Simulation summary

trigonal Ge3Si in P-3m1, uniaxial strain ε = +1.6% along [0001] | Tersoff (force field) | lowest optical phonon frequency at Γ (imaginary shown as negative) 79.33 1/cm
orthorhombic Si3CGe2 in Imm2, uniaxial strain ε = -1% along [010] | GGA-PBE | longest Ge–neighbour distance in the first coordination sphere 2.406 Å | average lateral strain 0.208 %
trigonal ScYAl2O6 in P-3m1 | GGA-PBE | reciprocal of the direction-averaged inverse hole effective mass 1.195 m0 | Hill shear modulus 91.29 GPa | Young's modulus (Voigt–Reuss–Hill average) 234.7 GPa | C11 274.6 GPa | C12 121.8 GPa
tetragonal LaGaAs in I-4m2, biaxial ε∥ = -1%, (100) plane | GGA-PBEsol | DOS near EF (about ±0.2 eV) 0.313 states/eV per atom | energy relative to the unstrained structure 1.256 meV atom⁻¹ | average in-plane normal stress (+ tensile, − compressive) -0.871 GPa
orthorhombic silicon diselenide, biaxial ε∥ = +1.5%, (001) plane | HSE06@PBE | calculated E_gap 2.70 eV; vs measured: unstrained SiSe2 (phase not stated): band gap = 2.4 eV
ilmenite-type manganese metastannate in R-3, biaxial ε∥ = -1.5%, (0001) plane | GGA-PBE | mean atomic volume 12.2 Å³ per atom; vs measured: unstrained MnSnO3 (R-3): volume = 12.02 Å³/atom (diffraction)
alpha-titanium, uniaxial strain ε = +0.5% along [1-100] | PET-OMAD-S (machine-learned potential) | energy relative to the unstrained structure 0.176 meV atom⁻¹ | uniaxial tensile stress (negative in compression) 0.715 GPa
orthorhombic BaMgHfZrO6 in Pmmm | GGA-PBEsol (remark: doubtful) | reciprocal of the direction-averaged inverse hole effective mass 1.377 m0